Simulation summary

| crystal | symmetry | case | functional | remark | result | expt. |
|---|---|---|---|---|---|---|
| TaWSSe₃ | P3̄m1 | phosphorus dopant on a selenium site (site 2 of 3), 1 in 18 | r2SCAN+D3(BJ) | - | DOS near E_F (about ±0.4 eV) 0.315 states/eV per atom | - |
| Ni₅Al₃ | Cmmm | - | MACE-MPA-0 (machine-learned potential) | - | atomic volume 11.7 Å^3/atom | - |
| Pb2UCoO6 | Fm-3m | - | OFR2 | - | largest single-site spin moment (m_max) 0.997 μB | - |
| ordered Sn₀.₈Ge₀.₂S₀.₂Se₁.₈ | Cm | - | PET-MAD-S 1.6+D3(BJ) (machine-learned potential) | - | atomic volume 25.1 Å^3/atom | - |
| AgAlTe2 | I-42d | In substituting for Ag, 1 in 8 | SOGGA | - | energy of substitution 1.38 eV | - |
| ZrCoGe | P4/nmm | (100) surface, 5.7 Å film | PBEsol | - | surface energy per unit area 2.31 J/m² | - |
| Sc₂Zr₂Ag | I4/mmm | (110) surface, 4.5 Å film | PBEsol | - | work function 3.58 eV | - |
| silver tellurite (Ag₂TeO₃) | P2₁/c | - | HSE06 | - | theoretical band gap 3.11 eV | - |
| Ag4SiSe4 | Cm | (010) surface, 13.2 Å film | HSE06 | - | theoretical minimum direct band gap 0.701 eV | - |
| LaIr3Zn2 | P6/mmm | neutral Zn interstitial, 36-atom cell, from the pure elements | vdW-DF-C09 | doubtful: it includes the strain energy of another functional's geometry | defect formation enthalpy ΔH_f -0.33 eV | - |
| CaNi₂O₅ | Pmmn | (100) surface, 8.9 Å film | r²SCAN | - | CBM depth below vacuum 4.26 eV | - |
| ordered CsNa₁.₅Li₀.₅As | Pm | potassium dopant on a sodium site (next to 3 As, 1 Li and 2 Na), 1 in 12 | PBEsol | - | energy of substitution 0.25 eV | - |
| AgP₂VS₆ | - | antimony dopant on a phosphorus site in a sheet, 1 in 4 | TASK | not the ground state; doubtful | ionization energy 6.15 eV | - |
| MoMnIrSi | F4̄3m | (110) surface, 4.2 Å film | TM | doubtful | DOS near E_F (about ±0.2 eV) 0.706 states/eV per atom; DOS spin polarization near E_F -4.87 %; largest single-site spin moment (m_max) 3.499 μB | - |
| WMo2Ge6 | Immm | (010) surface, 12.3 Å film | r²SCAN | - | DOS near E_F (about ±0.2 eV) 0.535 states/eV per atom | - |
| Cs₂SnCl₄Br₂ | I4/mmm | (100) surface, 7.5 Å film | HSE06 | - | CBM depth below vacuum 3.98 eV | - |
| MoReS₃Se | Pmm2 | bismuth dopant on a rhenium site (next to 4 S and 2 Se), 1 in 4 | r2SCAN+D3(BJ) | - | DOS near E_F (about ±0.4 eV) 0.361 states/eV per atom | - |
| BeSnSb₂ | I4̄2d | - | PET-OMAD-S (machine-learned potential) | - | ΔH_f 0.03 eV per atom | - |
| vanadium disilicide (VSi₂) | I4/mmm | - | HSE06 | - | DOS near E_F (about ±0.4 eV) 0.319 states/eV per atom | - |
| Fe₃Al₂B₂ | Cmmm | (100) surface, 7.2 Å film | HSE06 | - | theoretical band gap 0.00 eV | - |
| Li₂In₂SiS₆ | Cc | neutral lithium antisite on the silicon site, 44-atom cell | r2SCAN+D4 | - | M_tot per cell 1 μB; largest single-site spin moment (m_max) 0.239 μB | - |
| ordered Cd₀.₆Hg₀.₄Te | Imm2 | (100) surface, 6.9 Å film | PBEsol | - | ionization energy 5.08 eV | - |
| CsIn₃ | I4̄m2 | - | r²SCAN | - | atomic volume 35.9 Å^3/atom | volume 34.77 Å³/atom (diffraction) |
| CsNa₂TaSe₂S₂ | Fmm2 | - | HSE06 | - | ΔH_f -1.24 eV per atom | - |